Computed values

B3LYP run on FeB-type ThSi finished: enthalpy of formation = -0.67 eV/atom [experimental value: formation enthalpy -126 kJ/mol, or -0.653 eV/atom (298 K)]
r2SCAN+rVV10 run on tetragonal Sc2Co [I4/mcm] finished: enthalpy of formation = -0.13 eV/atom [experimental value: formation enthalpy -80.2 kJ/mol (give or take 0.02, by direct synthesis calorimetry)]
optB88-vdW run on tetragonal HfGeO4 [I4_1/a] finished: enthalpy of formation = -2.82 eV/atom
PBE run on CaCu5-type LaNi5 [P6/mmm] finished: enthalpy of formation = -0.28 eV/atom [experimental value: formation enthalpy -158.9 kJ/mol (298 K)]
HSE06 run on phenakite-type Li2BeF4 finished: enthalpy of formation = -3.25 eV/atom [experimental value: formation enthalpy -543.4 kcal/mol (298 K)]
vdW-DF3-opt2 run on K4Ge(P2S6)2 [C2/c] finished: enthalpy of formation = -0.70 eV/atom
HSE06 run on L21-Ni2TiAl finished: enthalpy of formation = -0.62 eV/atom
BEEF-vdW run on goslarite (ZnSO4·7H2O) finished: enthalpy of formation = -1.05 eV/atom [experimental value: formation enthalpy -3078.6 kJ/mol for ZnSO4(H2O)7, or -1.1818 eV/atom (rhombic, 298 K)]
BLYP run on rhombohedral NaLuS2 [R-3m] finished: enthalpy of formation = -1.92 eV/atom
MS2 run on pyrochlore Yb2Ti2O7 finished: enthalpy of formation = -3.28 eV/atom
B3LYP run on CaTa2O6 [Pnma] finished: enthalpy of formation = -3.32 eV/atom
PBE+D3 run on Heusler Ru2MnGa finished: enthalpy of formation = -0.27 eV/atom
PBEsol run on monoclinic Na2B8O13 [P2_1/c] finished: enthalpy of formation = -2.45 eV/atom [experimental value: formation enthalpy -2.6599 eV/atom (298 K)]
vdW-DF3-opt2 run on tetragonal Cu2ZnGeSe4 [I-4] finished: enthalpy of formation = -0.34 eV/atom
BEEF-vdW, with its ensemble's spread run on rutile SnO2 finished: enthalpy of formation = -1.63 eV/atom [experimental value: formation enthalpy -138.8 kcal/mol (rutile)]
PBEsol run on monoclinic Li3NiCoMnO6 [C2] finished: enthalpy of formation = -1.63 eV/atom